| formula | symmetry | system | functional | remark | result | expt. |
|---|---|---|---|---|---|---|
| black elemental phosphorus | - | - | r2SCAN+rVV10 | - | volume 19.7 Å³/atom | volume 19.03 Å³/atom (293 K, diffraction) |
| ZrSeS | P3m1 | temperature: 300 | Boltzmann equation in PET-MAD, on a structure that the potential relaxed and DFT didn't | - | share of the lattice thermal conductivity that is tunnelling between modes at 300 K by the Boltzmann equation in a learned potential 0.99 %; share of the heat-carrying phonons' scattering that is by four-phonon collisions at 300 K by the Boltzmann equation in a learned potential 7.6 %; free path beyond which half of the heat is carried at 300 K by the Boltzmann equation in a learned potential 44.9 nm; lattice thermal conductivity along a at 300 K by the Boltzmann equation in a learned potential 10.44 W/(m K); lattice thermal conductivity along b at 300 K by the Boltzmann equation in a learned potential 10.44 W/(m K); lattice thermal conductivity along c at 300 K by the Boltzmann equation in a learned potential 0.89 W/(m K) | - |
| Y2Bi2O (20-1) | #12 | - | r2SCAN+rVV10 | - | work function 4.88 eV | - |
| Ti2Ag | #139 | - | r2SCAN, from the Fermi surface | - | mean plasma frequency 3.97 eV | - |
| ZnIn2SnP4 | #82 | - | r²SCAN | - | density 4.63 g/cm³; energy above competing phases 3 meV/atom; cohesive energy 3.21 eV/atom | - |
| NaFeSnO4 | #26 | - | r2SCAN+U | - | formation energy -1.87 eV/atom | - |
| Rb2Zn3SiP4 | Ibam | - | r2SCAN+rVV10 | - | density 3.90 g/cm³; energy above competing phases -10 meV/atom; cohesive energy 3.07 eV/atom | - |
| tantalum monoboride | #63 | - | r²SCAN | - | lowest plasma frequency of any direction 4.40 eV; highest plasma frequency of any direction 5.48 eV; plasma frequency along a 4.40 eV; plasma frequency along b 5.41 eV; plasma frequency along c 5.48 eV; root-mean-square Fermi velocity 7.52 10⁵ m/s | - |
| Cr3GaC2 | P63/mmc | - | PBEsol | - | shear modulus 112 GPa; Young's modulus 284 GPa | - |
| La5Ni2Al3 | Cmcm | - | r²SCAN | - | width of the hyperbolic range of photon energy 0.00 eV; chroma C* 5; lightness L* 81; redness a* -4; yellowness b* 3; least plasma energy over polarisations 1.76 eV | - |
| Cs2HfO3 (110) | #63 | - | r²SCAN | - | surface energy 0.33 J/m2 | - |
| NdCuAl3 | #107 | - | r²SCAN | 4f moments left out | magnetic moment 0.00 μB/atom | - |
| wurtzite-derived magnesium germanium nitride | - | - | HSE06 | - | calculated least direct gap 4.14 eV | MgGeN2 (Pna21): band gap 4.28 eV (film, optical transmittance) |
| WMo2O6 (011) | #14 | - | r²SCAN | - | work function 4.90 eV | - |
| chalcopyrite AgGaS2 | I-42d | - | r2SCAN+rVV10 | - | formation energy -0.62 eV/atom | formation enthalpy -0.7846 eV/atom (298 K, EMF) |
| GeSi7 | P-43m | - | perturbation theory (r2SCAN) | - | electronic permittivity, as AMSET was given it 12.0 | - |
| Co5Si2B | I4/mcm | - | r²SCAN | - | formation energy -0.29 eV/atom | - |
| V8Sn (10-10) | #148 | - | PBEsol | - | work function 4.67 eV | - |
| zircon-type YAsO4 | I41/amd | - | r²SCAN | - | bulk modulus 138 GPa | bulk modulus 142 GPa (zircon, powder, 300 K, high-pressure XRD) |
| Mn3CoSi | P213 | (110) surface | r²SCAN | - | surface energy 1.97 J/m2 | - |
| Bi3SbTe2 | #15 | - | HSE06 with spin-orbit coupling | - | inversion energy by HSE06 (negative if inverted) -0.03 eV; band gap by HSE06 with spin-orbit coupling 0.00 eV; topological band gap by HSE06 0.00 eV | - |
| TlP | F-43m | - | Boltzmann equation in r2SCAN | without scattering by electrons; metallic, and in good metals electrons carry most of the heat; the lattice part leaves out scattering by electrons, so may be too high | ratio of the best direction's lattice thermal conductivity to the worst's at 300 K by the Boltzmann equation in r2SCAN 1.00; lattice thermal conductivity in its worst direction at 300 K by the Boltzmann equation in r2SCAN 21.59 W/(m K); mean lattice thermal conductivity in r2SCAN at 300 K 21.59 W/(m K) | - |
| Cu2MgSiS4 | #121 | - | r2SCAN+rVV10 | - | calculated least direct gap 2.14 eV | Cu2MgSiS4 (orthorhombic, Pmn21): band gap 3.2 eV |
| hafnium pentatelluride | #63 | - | r2SCAN+D4 | - | density 6.62 g/cm³; energy above competing phases -13 meV/atom; states at Fermi level 0.03 per eV per atom | density 6.858 g/cm³ (X-ray lattice constants) |
| MgMn3Cr8O16 | #115 | - | r2SCAN+U | - | shear modulus 70 GPa; Young's modulus 186 GPa | - |
| TiSe5 | #63 | - | rev-vdW-DF2 | - | calculated band gap 0.00 eV | - |
| Na2MgIn | #216 | - | r²SCAN | - | magnetic moment 0.00 μB/atom | - |
| BeSnAsP | #9 | - | HSE06 | - | calculated least direct gap 1.54 eV; density 4.65 g/cm³; energy above competing phases 10 meV/atom | - |
| Ga4GeSb2Te | #121 | - | r2SCAN+rVV10 | - | volume 27.3 Å³/atom | - |
| TiZnGa2 | P4/mmm | - | r²SCAN | - | ratio of the second-greatest to the greatest of the three principal plasma energies 0.94; share of sunlight that a flat surface absorbs 47 %; transmittance of daylight through a film 10 nm thick 17 %; plasmonic quality −ε1/ε2 at 633 nm 0.00; reflectance at 633 nm 50 %; contrast of the reflectance between polarisations at 633 nm 3 points | - |
| magnesium orthogermanate | #148 | - | r2SCAN with independent particles and HSE06's gap, at long wavelengths | - | long-wave birefringence by independent particles 0.013; long-wave refractive index by independent particles 1.60 | Mg2GeO4 (Fd-3m): refractive index 1.769 (powder, at 589 nm, grain immersion in white light) |
| Tc6Ru2H | Fm-3m | - | r²SCAN | - | calculated band gap 0.00 eV | - |